According to HSE06@PBE, neutral O_i in ordered Ge0.25Si0.75O2 (C2) (24 atoms per supercell) has a theoretical max. energy gap near EF of 5.887 eV and a theoretical electronic gap between occupied and empty levels of 5.887 eV. According to MS2, Li6Cl5Br (P2/m) has a theoretical max. energy gap near EF of 6.548 eV and a theoretical electronic gap between occupied and empty levels of 6.548 eV. According to PBE+D3(BJ), ordered MoS0.25Se1.75 (Cm) has a theoretical max. energy gap near EF of 0.724 eV and a theoretical electronic gap between occupied and empty levels of 0.724 eV. According to GFN1-xTB (tight binding), Bi substituting for Ge (site 5 of 5) in SnSi4Ge5 (Cm) (1 in 15) has a theoretical max. energy gap near EF of 0.352 eV and a theoretical electronic gap between occupied and empty levels of 0.000 eV. At the GFN1-xTB (tight binding) level, neutral V_C (next to 4 Ge) in ordered Si0.5Ge0.5C (P-4m2) (32 atoms per supercell) shows a theoretical max. energy gap near EF of 0.649 eV and a theoretical electronic gap between occupied and empty levels of 0.000 eV. At the HSE06@PBE level, a neutral O vacancy (site 5 of 6) in Zr3HfO8 (Pmm2) (24-atom cell) shows a theoretical max. energy gap near EF of 3.413 eV and a theoretical electronic gap between occupied and empty levels of 1.987 eV. At the PBE+D3(BJ) level, a neutral Ag-on-S antisite in Ag2S (Cmcm) (under -1% of biaxial strain in the (001) plane, 24-atom cell) shows a theoretical max. energy gap near EF of 0.320 eV and a theoretical electronic gap between occupied and empty levels of 0.000 eV. In the lab, undoped Ag2S (P21/c) shows a band gap of 0.92 eV. At the HSE06@PBE level, Na substituting for K in KNO3 (R3m) (1 in 7) shows a theoretical max. energy gap near EF of 5.093 eV and a theoretical electronic gap between occupied and empty levels of 5.093 eV. At the HSE06@PBE level, ordered Mg0.4Zn0.6O (R3m) shows a theoretical max. energy gap near EF of 2.907 eV and a theoretical electronic gap between occupied and empty levels of 2.907 eV. In experiments on Mg0.4Zn0.6O (alloy, wurtzite, P63mc), the optical gap is 4.35 eV (film, 298 K, approximate, excitonic absorption edge, barrier layers, optical transmittance). At the rSCAN level, neutral P_As (site 4 of 4) in ordered AlP0.2As0.8 (Cm) (30 atoms per supercell) shows a theoretical max. energy gap near EF of 1.779 eV and a theoretical electronic gap between occupied and empty levels of 1.779 eV. According to DFT-LDA, In substituting for Si (site 1 of 3) in 6H-SiC (P63mc) (1 in 24) has a theoretical max. energy gap near EF of 1.487 eV and a theoretical electronic gap between occupied and empty levels of 0.000 eV. As measured, undoped SiC (6H, P63mc) has a band gap of 3.0 eV (300 K). At the DFT (PBEsol) level, a 2D form of Hf3S4Se2 shows a theoretical max. energy gap near EF of 0.873 eV and a theoretical electronic gap between occupied and empty levels of 0.873 eV. According to RPBE, Ag2AlGaSe4 (I-4) has a theoretical max. energy gap near EF of 0.789 eV and a theoretical electronic gap between occupied and empty levels of 0.789 eV. At the hybrid DFT (HSE06) level, rock-salt LiF shows a theoretical max. energy gap near EF of 11.69 eV and a theoretical electronic gap between occupied and empty levels of 11.69 eV. In the lab, it shows a band gap of 13.6 eV (direct, at zone centre). According to DFT (r2SCAN), Sn_Ta in Cu3TaSe3S (R3m) (on 1 of 4 sublattice sites) has a theoretical max. energy gap near EF of 1.700 eV and a theoretical electronic gap between occupied and empty levels of 0.000 eV. At the PBE+D3(BJ) level, Al_Si in willemite-II Si3N4 (on 1 of 24 sublattice sites) shows a theoretical max. energy gap near EF of 4.029 eV and a theoretical electronic gap between occupied and empty levels of 0.000 eV. Experimentally, undoped Si3N4 (amorphous) has a band gap of 5.0 eV (approximate value). According to GFN1-xTB (tight binding), ordered Si0.5Ge0.5 (Cm) has a theoretical max. energy gap near EF of 0.289 eV and a theoretical electronic gap between occupied and empty levels of 0.289 eV. As measured, Si0.5Ge0.5 (alloy, amorphous) has an optical gap of 1.43 eV (film, hydrogenated a-Si,Ge:H, about 50 at.% Ge, magnetron sputtered, Tauc plot). At the PBE0 level, alpha-BiB3O6 (C2) shows a theoretical max. energy gap near EF of 6.024 eV and a theoretical electronic gap between occupied and empty levels of 6.024 eV. As measured, it has a band gap of 4.55 eV (single crystal). According to DFT (PBE), a neutral Zr-on-Hf antisite in HfZrO4 (Pmmn) (48-atom cell) has a theoretical max. energy gap near EF of 4.183 eV and a theoretical electronic gap between occupied and empty levels of 4.183 eV. According to DFT (PBEsol), neutral V_O (4-fold site) in ordered In0.5Al1.5O3 (R3) (40 atoms per supercell) has a theoretical max. energy gap near EF of 2.687 eV and a theoretical electronic gap between occupied and empty levels of 2.687 eV. According to HSE06@PBE, In_Al in AlN (Fm-3m) (on 1 of 27 sublattice sites) has a theoretical max. energy gap near EF of 5.731 eV and a theoretical electronic gap between occupied and empty levels of 5.731 eV. In the lab, undoped AlN (hexagonal, P63mc) shows a band gap of 6.28 eV (0 K). At the mBJ level, neutral V_O (next to 3 Si) in ordered Sn0.25Si0.75O2 (Cmmm) (24 atoms per supercell) shows a theoretical max. energy gap near EF of 3.558 eV and a theoretical electronic gap between occupied and empty levels of 3.558 eV. According to DFT (PBE), Ga_Zn (site 3 of 3) in 6H-ZnS (on 1 of 18 sublattice sites) has a theoretical max. energy gap near EF of 1.662 eV and a theoretical electronic gap between occupied and empty levels of 0.000 eV. Experiment gives undoped ZnS (6H, P63mc) a band gap of 3.84 eV. At the hybrid DFT (HSE06) level, Ga_Si (site 2 of 3) in ordered Ge1.5Si1.5N4 (Pm) (on 1 of 6 sublattice sites) shows a theoretical max. energy gap near EF of 3.969 eV, a theoretical electronic gap between occupied and empty levels of 0.000 eV and a maximum site-projected spin moment of 0.233 Bohr magnetons.